Calculated properties

## rhombohedral BiO6Sc3 [R3], R3-type order, 50% pairs of dissimilar atoms
MACE-MPA-0 (machine-learned potential) results
volume: 13 Å³/atom

## zincblende cadmium telluride [F-43m], biaxial ε∥ = +1.5%, (001) plane
DFT (PBEsol) results
volume: 35 Å³/atom
experimental value: unstrained CdTe (F-43m): volume 34.01 Å³/atom (diffraction)

## tetragonal lanthanum oxyiodide [P4/nmm]
DFT (PBE) results
volume: 29 Å³/atom
experimental value: volume 26.12 Å³/atom (diffraction)

## monoclinic Br4CuIn [P2/m]
r2SCAN+D4 results
volume: 27 Å³/atom